Be2Ge2AsP3 (space group C2) (temperature: 300, carriers: holes, doping: 19) was studied in AMSET, without screening, in r²SCAN with spin-orbit coupling, where its p-type carrier mobility at 300 K computed with AMSET equals 562 cm²/Vs and its p-type Seebeck coefficient S (10¹⁹ cm⁻³, 300 K, AMSET) equals 254 μV K⁻¹. Within AMSET without the carriers' screening of phonons (r²SCAN's bands fitted to HSE06's, with spin-orbit coupling), Cd$_2$CuGaTe$_4$ (space group No. 121) is found to have a p-type carrier mobility at 300 K computed with AMSET of 109 cm²/Vs, a peak thermoelectric power factor (PF) for holes calculated with AMSET at 300 K of 11.1 μW/(cm K²), a p-type Seebeck coefficient S (10¹⁹ cm⁻³, 300 K, AMSET) of 254 μV K⁻¹, a dimensionless figure of merit at 300 K, optimized over hole concentration, for an assumed phonon thermal conductivity of 0.25, an AMSET hole mobility along the second-best axis at 300 K of 116 cm²/Vs and a 1/τ$_{POP}$ (holes, pure crystal, 300 K) of 33.8 per ps. Within AMSET without the carriers' screening of phonons (r²SCAN's bands fitted to HSE06's, with spin-orbit coupling), CdTe$_3$Zn$_2$ (space group No. 9) is found to have a p-type carrier mobility at 300 K computed with AMSET of 71 cm²/Vs, a peak thermoelectric power factor (PF) for holes calculated with AMSET at 300 K of 7.6 μW/(cm K²), a p-type Seebeck coefficient S (10¹⁹ cm⁻³, 300 K, AMSET) of 268 μV K⁻¹, a dimensionless figure of merit at 300 K, optimized over hole concentration, for an assumed phonon thermal conductivity of 0.19, an AMSET hole mobility along the second-best axis at 300 K of 70 cm²/Vs and a 1/τ$_{POP}$ (holes, pure crystal, 300 K) of 46.7 per ps. Cu$_2$MgSe$_3$SiTe (space group No. 8) was studied in AMSET without the carriers' screening of phonons (r²SCAN's bands fitted to HSE06's, with spin-orbit coupling), where its p-type carrier mobility at 300 K computed with AMSET equals 96 cm²/Vs, its peak thermoelectric power factor (PF) for holes calculated with AMSET at 300 K equals 9.6 μW/(cm K²), its p-type Seebeck coefficient S (10¹⁹ cm⁻³, 300 K, AMSET) equals 257 μV K⁻¹, its dimensionless figure of merit at 300 K, optimized over hole concentration, for an assumed phonon thermal conductivity equals 0.17, its AMSET hole mobility along the second-best axis at 300 K equals 78 cm²/Vs and its 1/τ$_{POP}$ (holes, pure crystal, 300 K) equals 30.1 per ps. Within AMSET in r²SCAN with spin-orbit coupling, sulvanite Cu$_3$NbS$_4$ (space group No. 215) (temperature: 300, carriers: holes, doping: 19) is found to have a p-type carrier mobility at 300 K computed with AMSET of 220 cm²/Vs, a p-type Seebeck coefficient S (10¹⁹ cm⁻³, 300 K, AMSET) of 372 μV K⁻¹ and a peak thermoelectric power factor (PF) for holes calculated with AMSET at 300 K of 22.0 μW/(cm K²). Within AMSET without the carriers' screening of phonons (r²SCAN's bands fitted to HSE06's, with spin-orbit coupling), Ag2CdSiSe4 (space group I-42m) is found to have a p-type carrier mobility at 300 K computed with AMSET of 22 cm²/Vs, a peak thermoelectric power factor (PF) for holes calculated with AMSET at 300 K of 8.4 μW/(cm K²), a p-type Seebeck coefficient S (10¹⁹ cm⁻³, 300 K, AMSET) of 384 μV K⁻¹, a dimensionless figure of merit at 300 K, optimized over hole concentration, for an assumed phonon thermal conductivity of 0.22, an AMSET hole mobility along the second-best axis at 300 K of 31 cm²/Vs and a 1/τ$_{POP}$ (holes, pure crystal, 300 K) of 82.5 per ps. BeCdSe$_2$ (space group No. 33) was studied in AMSET without the carriers' screening of phonons (r²SCAN's bands fitted to HSE06's, with spin-orbit coupling), where its p-type carrier mobility at 300 K computed with AMSET equals 33 cm²/Vs, its peak thermoelectric power factor (PF) for holes calculated with AMSET at 300 K equals 4.2 μW/(cm K²), its p-type Seebeck coefficient S (10¹⁹ cm⁻³, 300 K, AMSET) equals 258 μV K⁻¹, its dimensionless figure of merit at 300 K, optimized over hole concentration, for an assumed phonon thermal conductivity equals 0.11, its AMSET hole mobility along the second-best axis at 300 K equals 28 cm²/Vs and its 1/τ$_{POP}$ (holes, pure crystal, 300 K) equals 72.6 per ps. Within AMSET in r²SCAN with spin-orbit coupling, AgAlCd$_2$Se$_4$ (space group No. 121) (temperature: 300, carriers: holes, doping: 19) is found to have a p-type carrier mobility at 300 K computed with AMSET of 10 cm²/Vs, a p-type Seebeck coefficient S (10¹⁹ cm⁻³, 300 K, AMSET) of 376 μV K⁻¹ and a peak thermoelectric power factor (PF) for holes calculated with AMSET at 300 K of 14.8 μW/(cm K²). Within AMSET without the carriers' screening of phonons (r²SCAN's bands fitted to HSE06's, with spin-orbit coupling), CdGeLi$_2$S$_4$ (space group No. 31) (temperature: 300, bands: hse06, carriers: holes, doping: 19) is found to have a p-type carrier mobility at 300 K computed with AMSET of 9 cm²/Vs, an AMSET hole mobility along the second-best axis at 300 K of 5 cm²/Vs, a polar optical phonon (POP) fraction of intrinsic hole scattering at 300 K of 90 %, a 1/τ$_{POP}$ (holes, pure crystal, 300 K) of 129.9 per ps, an AMSET carrier mobility at a p-type doping level of 10¹⁹ cm⁻³ and T = 300 K of 6 cm²/Vs and an AMSET electrical conductivity at 300 K for a hole concentration of 10¹⁹ cm⁻³ of 9 S/cm. In experiments on CdCu2GeS4 (Pmn21), the hole mobility is 15 cm²/(V s) (single crystal, 290 K, Hall mobility, Hall effect). Within AMSET, without screening, in r²SCAN with spin-orbit coupling, wurtzstannite CdCu$_2$GeS$_4$ (temperature: 300, carriers: holes, doping: 19) is found to have a p-type carrier mobility at 300 K computed with AMSET of 33 cm²/Vs, a p-type Seebeck coefficient S (10¹⁹ cm⁻³, 300 K, AMSET) of 317 μV K⁻¹ and a peak thermoelectric power factor (PF) for holes calculated with AMSET at 300 K of 7.6 μW/(cm K²). Bi$_2$OS$_2$ (space group No. 129) (temperature: 300, carriers: holes, doping: 19) was studied in AMSET, without screening, in r²SCAN with spin-orbit coupling, where its p-type carrier mobility at 300 K computed with AMSET equals 130 cm²/Vs, its p-type Seebeck coefficient S (10¹⁹ cm⁻³, 300 K, AMSET) equals 254 μV K⁻¹ and its peak thermoelectric power factor (PF) for holes calculated with AMSET at 300 K equals 14.7 μW/(cm K²). Within AMSET without the carriers' screening of phonons (r²SCAN's bands fitted to HSE06's, with spin-orbit coupling), AlCdSSb (space group No. 160) is found to have a p-type carrier mobility at 300 K computed with AMSET of 183 cm²/Vs, a peak thermoelectric power factor (PF) for holes calculated with AMSET at 300 K of 5.3 μW/(cm K²), a p-type Seebeck coefficient S (10¹⁹ cm⁻³, 300 K, AMSET) of 184 μV K⁻¹, a dimensionless figure of merit at 300 K, optimized over hole concentration, for an assumed phonon thermal conductivity of 0.14, an AMSET hole mobility along the second-best axis at 300 K of 264 cm²/Vs and a 1/τ$_{POP}$ (holes, pure crystal, 300 K) of 32.5 per ps.